First-principles data

Crystal	Space group	Case	Functional	Remark	Average volume per atom [A^3/atom]	experiment
18R-ZnS	-	ε_biax = +1.5% in the (0001) plane	DFT-PBE	-	20.6	unstrained ZnS (8-layer polytype, P63mc): volume 19.71 Å³/atom (diffraction)
Ge7S3Se4	R3m	R3m ordering, 14% unlike pairs	DFT-PBE	-	22.8	-
CoMgTi4O8	F-43m	-	PET-OMat-S (machine-learned potential)	-	11.1	-
WCoCuAl	P4mm	-1% uniaxial strain along [100]	MACE-MPA-0 (machine-learned potential)	-	13.0	-
ZrNb4C2N3	R3m	ε_biax = -0.8% in the (0001) plane	PET-MAD-S 1.6 (machine-learned potential)	-	11.3	-
In2As3Al3N8	Pm	-	DFT-PBE	-	13.4	-
La2ScLuO6	Pm	+1% uniaxial strain along [001]	CHGNet 0.3.0 (machine-learned potential)	-	14.9	-
rock-salt TlBr	Fm-3m	+2.4% uniaxial strain along [001]	DFT-PBEsol	-	35.9	unstrained TlBr (Pm-3m): volume 31.52 Å³/atom (diffraction)
RuCo2TiSi8	P4/mmm	-	DFT (LDA)	-	13.7	-
ordered CoGe0.25Si0.75	R3	-	DFT-PBE	-	11.3	-
CuSnO2	Imma	-	PBE+D3(BJ)	not the ground state	16.7	-
ordered Hg0.5Zn0.5Se	P3m1	-	DFT-PBE	-	27.1	-